C16 Al2Cu by PET-OMAD-S (machine-learned potential) => volume per atom 14.5 Å3/atom [experiment: volume 14.96 Å³/atom (diffraction)]
Rb3AgBr4 [#221] by PET-OMAD-S (machine-learned potential) => VRH shear modulus G 8.30 GPa, Young's modulus E in the Hill approximation 22.08 GPa, ω_max(Γ) of the simulation cell 124.3 cm-1, Poisson's ratio (Voigt–Reuss–Hill average) 0.330, speed of sound (longitudinal, polycrystalline) 2.853 km/s, transverse sound velocity v_t of the polycrystalline aggregate 1.438 km/s